Calculated properties

## HgCd2MgTe4 in Cm, copper incorporated on the cadmium sublattice (site 2 of 2), doped with 25% copper
PBEsol results
lattice parameter along the a axis: 16.79 angstrom
unit-cell parameter b: 4.504 angstrom
cell length c: 7.782 angstrom
mean distance between the dopant and its 4 nearest neighbours: 2.572 angstrom
ΔV/V (per-atom volumes): -4.458 %

## δ-AuSn in P63/mmc
PBE results
lattice parameter along the a axis: 4.414 angstrom
cell length c: 5.659 angstrom
mass per unit volume: 10.98 g/cm3
average distance from each atom to its closest neighbor: 2.872 angstrom
smallest interatomic separation: 2.829 angstrom
experimental value: a = 4.32, c = 5.53 Å (NiAs type), density 11.6 g/cm³ (NiAs type)

## M'-yttrium orthotantalate in P2/c, arsenic incorporated on the oxygen sublattice (3-fold site), 1/16 substitution
PBEsol results
lattice parameter along the a axis: 5.236 angstrom
unit-cell parameter b: 5.569 angstrom
cell length c: 5.320 angstrom
avg. dopant–NN distance: 2.416 angstrom
ΔV/V (per-atom volumes): 5.633 %

## Zn2Cd5SSe6 in R3m
PBEsol results
lattice parameter along the a axis: 4.175 angstrom
cell length c: 72.12 angstrom

## GaInSeTe in R3m, silicon incorporated on the gallium sublattice, doped with 11.1% silicon
r2SCAN+D3(BJ) results
lattice parameter along the a axis: 4.050 angstrom
cell length c: 25.26 angstrom
mean distance between the dopant and its 4 nearest neighbours: 2.620 angstrom
ΔV/V (per-atom volumes): -0.392 %

## Ti3ZrO8 in P2
PBEsol results
lattice parameter along the a axis: 4.660 angstrom
unit-cell parameter b: 5.539 angstrom
cell length c: 4.959 angstrom

## vacancy-ordered double perovskite rubidium hexachloropalladate(IV)
r2SCAN results
lattice parameter along the a axis: 9.940 angstrom
experimental value: a = 9.87 Å (cubic)

## MoWSe4 in P-6m2, arsenic incorporated on the selenium sublattice (next to 3 W), 1/16 substitution
PBE+D3(BJ) results
lattice parameter along the a axis: 3.286 angstrom
cell length c: 12.55 angstrom
mean distance between the dopant and its 3 nearest neighbours: 2.530 angstrom
ΔV/V (per-atom volumes): -0.941 %

## hafnium zirconate (HfZrO4) in Pban
r2SCAN results
lattice parameter along the a axis: 5.069 angstrom
unit-cell parameter b: 5.198 angstrom
cell length c: 5.065 angstrom

## WZ gallium monoarsenide
PBE results
lattice parameter along the a axis: 4.066 angstrom
cell length c: 6.698 angstrom
mass per unit volume: 5.009 g/cm3
average distance from each atom to its closest neighbor: 2.494 angstrom
smallest interatomic separation: 2.494 angstrom
experimental value: a = 3.989, c = 6.564 Å (powder); GaAs (cubic, F-43m): density 5.3 g/cm³ (single crystal)

## Hg2Zn2S3Se in P3m1
PBE results
lattice parameter along the a axis: 4.074 angstrom
cell length c: 27.06 angstrom

## Zn2MgO3 in Cm, lanthanum incorporated on the magnesium sublattice (site 2 of 2), 1/6 substitution
LDA results
lattice parameter along the a axis: 11.79 angstrom
unit-cell parameter b: 3.277 angstrom
cell length c: 7.666 angstrom
mean distance between the dopant and its 4 nearest neighbours: 2.246 angstrom
ΔV/V (per-atom volumes): 4.205 %

## Hf2SSe3 in P-3m1, phosphorus incorporated on the sulfur sublattice, 1/6 substitution
r2SCAN+D3(BJ) results
lattice parameter along the a axis: 7.404 angstrom
cell length c: 6.115 angstrom
mean distance between the dopant and its 3 nearest neighbours: 2.525 angstrom
ΔV/V (per-atom volumes): -0.941 %

## Ga4InAs5 in Imm2
PBE results
lattice parameter along the a axis: 4.126 angstrom
unit-cell parameter b: 20.65 angstrom
cell length c: 5.835 angstrom
mass per unit volume: 5.133 g/cm3
average distance from each atom to its closest neighbor: 2.505 angstrom
smallest interatomic separation: 2.489 angstrom

## PdTa2Se6 in C2/m
PBE+D3(BJ) results
lattice parameter along the a axis: 12.27 angstrom
unit-cell parameter b: 3.354 angstrom
cell length c: 10.34 angstrom
mass per unit volume: 8.155 g/cm3
average distance from each atom to its closest neighbor: 2.533 angstrom
conventional unit-cell parameter β: 115.6 °
experimental value: a = 12.418, b = 3.369, c = 10.395 Å (layered monoclinic, single crystal, 100 K, synchrotron single-crystal XRD, on the paper's own axes)

## Zr6CN3 in R3, S substituting for N (site 3 of 3), 1 in 9
PBE results
lattice parameter along the a axis: 5.731 angstrom
cell length c: 15.98 angstrom
mean distance between the dopant and its 6 nearest neighbours: 2.476 angstrom
ΔV/V (per-atom volumes): 2.754 %